First-principles data

r2SCAN meta-GGA predicts that Na2MgC2O6 [R-3m] has an enthalpy of formation of -2.06 eV atom⁻¹. GFN1-xTB (tight binding) gives Ga2Al2P3Sb [R3m] (+4.5% shear strain between [0001] and [1-100]) a lowest optical phonon frequency at Γ (imaginary shown as negative) of 26.41 1/cm. r2SCAN meta-GGA gives Al3PAs2 [Imm2] a lowest optical phonon frequency at Γ (imaginary shown as negative) of 104.2 1/cm, an average lattice thermal conductivity at 300 K of 56.00 W m⁻¹ K⁻¹ and a directionally averaged lattice thermal conductivity at 300 K without isotope scattering of 56.00 W m⁻¹ K⁻¹. DFT (PBEsol) gives GaAlNAs [P2221] (biaxially strained by -1% in the (010) plane) an intrinsic resistivity at 300 K of 58.9 μΩ cm. r2SCAN meta-GGA gives MgCuInSn [P3m1] an enthalpy of formation of -0.06 eV atom⁻¹. HSE06 hybrid DFT predicts that Nd3SrN [Pm-3m] (remark: doubtful: the cells may be in different spin or electronic states, so their differences needn't come from the stated change) has an electronic density of states near the Fermi level (within about 0.2 eV) of 0.712 states/eV per atom, a spin polarization P close to the Fermi level of 13.74 % and a max. atomic spin moment ms of 3.172 Bohr magnetons. DFT-LDA predicts that CdHg3ZnS5 [R3m] (at a pressure of 0.5 GPa) has a theoretical electronic band gap of 0.00 eV. HISS gives SbAsO4 [I41md] (same cell size and shape as RuAsO4) a theoretical electronic band gap of 2.72 eV. r2SCAN meta-GGA gives LaNi2PC [Cmcm] an average volume per atom of 14.1 Å³ per atom. DFT (PBEsol) predicts that RuMoSi4C6 [P3m1] has an elastic tensor component C33 of 445.7 GPa, an elastic tensor component C44 of 90.02 GPa, a ν (Hill average) of 0.290, a polycrystalline longitudinal sound velocity of 8.703 km/s, a transverse elastic wave velocity in the polycrystal of 4.732 km/s and a Debye temperature from elastic constants of 707.7 K. rVV10 gives Pb2ZnO2I2 [C2/m] an average volume per atom of 25.0 Å³ per atom. BEEF-vdW predicts that spinel cadmium gallium oxide [Fd-3m] has a theoretical electronic band gap of 1.60 eV. In experiments on CdGa2O4 (Fd-3m), the band gap is 3.5 eV (powder, diffuse reflectance). MVS gives FeCu3C6N6 [P-31m] an electronic density of states near the Fermi level (within about 0.4 eV) of 0.362 states/eV per atom, a spin polarization P close to the Fermi level of -66.65 % and a max. atomic spin moment ms of 0.808 Bohr magnetons. HSE06 hybrid DFT predicts that Mg5CdS2Se4 [P1] has a theoretical electronic band gap of 3.41 eV. TPSS gives SnHgSe2 [R3m] a direction-averaged hole mass mh (harmonic mean) of 1.060 m₀. GFN1-xTB (tight binding) predicts that 3R-tungsten disulphide [R3m] (uniaxial strain ∥ [1-100]: -2.4%) (remark: doubtful: it relaxed to a cell whose proportions differ from the given one's by over 8%) has an average volume per atom of 16.7 Å³ per atom. When unstrained WS2 (R3m) is measured, the volume is 17.74 Å³/atom (diffraction).